Calculated properties

We ran DFT-LDA on CaPtO3 [Cmcm] and found that its V/N is 10.9 Å³/atom. Experiment gives it a volume of 11.40 Å³/atom (diffraction).

We ran PET-MAD-S 1.6 (machine-learned potential) on rhombohedral Hf2SnN (hafnium tin nitride) [#166] and found that its V/N is 16.9 Å³/atom.

We ran DFT-LDA on rhombohedral As2S2Se [#166] and found that its V/N is 19.9 Å³/atom.

We ran r²SCAN on tetragonal In4P2BiSb [#115] and found that its V/N is 31.0 Å³/atom.

When rhombohedral Cr-Mo-Ru compound Cr3MoRu2 [#166] is calculated with HSE, the V/N is 12.7 Å³/atom.

When hexagonal HfTa2V3N6 (hafnium tantalum vanadium nitride) [#187] is calculated with GGA-PBEsol, the V/N is 9.6 Å³/atom.

We ran TM on B2 VRu [Pm-3m] (-1.5% biaxial strain in the (110) plane) and found that its V/N is 13.2 Å³/atom. Measurements on unstrained VRu (Pm-3m) find a volume of 13.37 Å³/atom (diffraction).

When tetragonal Si3C [#115] is calculated with PBEsol+D3(BJ), the V/N is 14.2 Å³/atom.

When trigonal Hf3C2N [#164] is calculated with MACE-MPA-0 (machine-learned potential), the V/N is 12.2 Å³/atom.

When cubic FeBaO3 [#221] (-1.2% equibiaxial strain in (111)) is calculated with PET-OMat-S (machine-learned potential), the V/N is 12.8 Å³/atom. Measurements on unstrained FeBaO3 (R3m) find a volume of 13.08 Å³/atom (293 K, diffraction).

When tetragonal Ta-Nb-Ag compound Ta3Nb2Ag [#123] is calculated with HSE, the V/N is 18.0 Å³/atom.

When cubic LiCdSb (lithium cadmium antimonide) [#216] is calculated with DFT-LDA, the V/N is 23.1 Å³/atom.